Simulation summary

| crystal | space group | case | theory | remark | result | lab value |
|---|---|---|---|---|---|---|
| Ru4IrCo | P3m1 | -2.4% [11-20] uniaxial strain | LDA | - | density of states within about 0.2 eV of the Fermi level 0.887 states/eV per atom; spin polarisation near the Fermi level -3.07 %; largest spin moment on one atom 1.271 μB | - |
| CO2-III | - | - | r2SCAN+D3(BJ) | doubtful: two programs disagree under rVV10 | volume 13.9 Å³ per atom | CO2 (Pa-3): volume 14.82 Å³/atom (150 K, diffraction) |
| tetragonal WO3 | P4/nmm | - | TPSS | doubtful: it includes the strain energy of another functional's geometry | energy relative to the P21/c structure -4.56 meV/atom | - |
| CoB2O4 | C2/c | AFM ↑↓↑↓ | PBEsol | - | net magnetic moment 0.00 μB per atom | - |